{"compound": "PbCaW2S6", "space_group": "P4/mmm", "method": "SevenNet-l3i5 (machine-learned potential)", "softest optical mode frequency at q = 0 (negative if unstable) [cm-1]": -119.9}
{"compound": "InAlN2", "space_group": "Cm", "method": "DFT (r2SCAN)", "mean atomic volume [A^3/atom]": 12.8}
{"compound": "SnBaTe2", "space_group": "R-3m", "method": "DFT-PBEsol", "enthalpy of formation [eV atom⁻¹]": -0.96}
{"compound": "cubic TaN", "method": "DFT (r2SCAN)", "Fermi-surface average of v_F [10⁵ m/s]": 10.77}
{"compound": "ordered PbTi0.5Hf0.5O3", "space_group": "Amm2", "method": "DFT-PBEsol", "mean atomic volume [A^3/atom]": 13.2}
{"compound": "anatase-type SnO2", "method": "DFT-PBEsol", "G_VRH [GPa]": 49.67, "Hill Young's modulus E_H [GPa]": 134.4, "C11 [GPa]": 291.8, "C12 [GPa]": 71.63, "C13 [GPa]": 113.2, "measured": "SnO2 (P42/mnm): Young's modulus 263 GPa (298 K); SnO2 (cassiterite (rutile structure), P42/mnm): shear modulus 101.8 GPa (298 K, isotropic average)"}
{"compound": "Hg2Ag3Zr3", "space_group": "Pmm2", "method": "DFT-PBEsol", "enthalpy of formation [eV atom⁻¹]": -0.06}
{"compound": "Pt3Ti3Ge2Si", "space_group": "P3m1", "system": "+1% biaxial strain in the (0001) plane, other dimensions held", "method": "PET-OMat-S (machine-learned potential)", "strain energy per atom [meV atom⁻¹]": 3.990, "mean biaxial stress (tension positive) [GPa]": 3.523}
{"compound": "In2GaBAs4", "space_group": "I-4", "system": "-2% biaxial strain in the (100) plane", "method": "DFT-PBEsol", "average electron effective mass [m_0]": 0.04}
{"compound": "Co3Ti3Si2Ge", "space_group": "P-6", "system": "+2% biaxial strain in the (0001) plane", "method": "CHGNet 0.3.0 (machine-learned potential)", "strain energy per atom [meV atom⁻¹]": 4.669, "mean biaxial stress (tension positive) [GPa]": 2.662}
{"compound": "PdCoOS", "space_group": "R3m", "method": "WC", "Fermi-surface average of v_F [10⁵ m/s]": 2.898}
{"compound": "cubic ZrO2", "space_group": "Fm-3m", "method": "RPBE", "calculated minimum direct band gap [eV]": 3.876, "measured": "ZrO2 (monoclinic, P21/c): smallest direct gap 5.3 eV (electron energy loss spectroscopy)"}
{"compound": "Al3Zr10P3", "space_group": "P-62m", "method": "DFT-PBE", "electronic density of states near the Fermi level (within about 0.4 eV) [states/eV per atom]": 0.599}
{"compound": "ordered Ga0.875Al0.125Sb", "space_group": "Pmm2", "method": "HSE06@PBE", "calculated minimum direct band gap [eV]": 0.790}
{"compound": "ordered NbW0.5Mo0.5", "space_group": "Pmm2", "system": "at 16 GPa", "method": "DFT-PBE", "maximum distance from W to its first-shell neighbors [Å]": 2.762, "volumetric change [%]": -6.089}
{"compound": "AlCoMnNb", "space_group": "F-43m", "system": "-0.5% biaxial strain in the (001) plane", "method": "DFT-PBE", "remark": "doubtful: the gap is so narrow that the bands may be crossed or inverted", "calculated minimum direct band gap [eV]": 0.107}
{"compound": "ordered Hf0.75Zr0.25S2", "space_group": "C2/m", "system": "+3% uniaxial strain along [001], other dimensions held", "method": "PBE+D3(BJ)", "average nearest-neighbor distance ⟨d_NN⟩ [Å]": 2.546, "shortest Hf–neighbor distance in the first coordination shell [Å]": 2.541, "maximum distance from Hf to its first-shell neighbors [Å]": 2.566}
{"compound": "MgLu2O4", "space_group": "I4/mmm", "system": "at 6 GPa", "method": "MACE-MPA-0+D3(BJ) (machine-learned potential)", "remark": "without LO-TO splitting", "highest optical phonon frequency at Γ [cm-1]": 979}
{"compound": "wurtzite GeC", "space_group": "P63mc", "method": "DFT-PBEsol", "energy per atom referenced to the Cm structure [meV atom⁻¹]": -338.5}
{"compound": "CsBi2", "space_group": "Fd-3m", "method": "DFT (LDA)", "mean atomic volume [A^3/atom]": 36.7}
{"compound": "SnSi4C5", "space_group": "I-4m2", "method": "DFT-PBE", "enthalpy of formation [eV atom⁻¹]": 0.01}
{"compound": "PtCo2Nb", "space_group": "P4/mmm", "system": "+1% uniaxial strain along [110]", "method": "PET-OMat-S (machine-learned potential)", "mean atomic volume [A^3/atom]": 13.5}
{"compound": "Cd2SiO4", "space_group": "Pbam", "method": "DFT-PBE", "calculated E_gap [eV]": 0.95}
{"compound": "Bi2AsPO8", "space_group": "C2", "method": "DFT-PBE", "enthalpy of formation [eV atom⁻¹]": -1.58}